YCo4Ge2 (P42/mnm) was studied in r2SCAN meta-GGA, where its volume per atom equals 14.1 Å³/atom.
AlRaSi4O3N5 (Cmc2_1) was studied in r2SCAN meta-GGA, where its volume per atom equals 13.1 Å³/atom.
Within r2SCAN meta-GGA, Ga2Co3CrV2 (Pn-3m) is found to have a volume per atom of 11.9 Å³/atom.
In the lab, PbAlO4B (Pbcn) shows a volume of 11.74 Å³/atom (diffraction). Within r2SCAN meta-GGA, β-PbAlO4B is found to have a volume per atom of 11.8 Å³/atom.
Within r²SCAN+rVV10, CuBiCs2Br6 (Fm-3m) is found to have a volume per atom of 32.9 Å³/atom.
Within r2SCAN meta-GGA, Ba2AgAu (Amm2) is found to have a volume per atom of 34.9 Å³/atom.
Within r2SCAN meta-GGA, AlPdCoZr (F-43m) is found to have a volume per atom of 15.6 Å³/atom.
Within r²SCAN+rVV10, ZnK2GeBr6 (R3) is found to have a volume per atom of 33.7 Å³/atom.
Sc3AgCs2F12 (R-3m) was studied in r2SCAN meta-GGA, where its volume per atom equals 18.0 Å³/atom.
Within r²SCAN+rVV10, CuCaTlCl4 (P2_1/m) is found to have a volume per atom of 24.6 Å³/atom.
Within r²SCAN+rVV10, Rb2SeI4 (I4/mmm) is found to have a volume per atom of 44.8 Å³/atom.
Within r2SCAN meta-GGA, Zn4RuHf5 (P4/mmm) is found to have a volume per atom of 17.5 Å³/atom.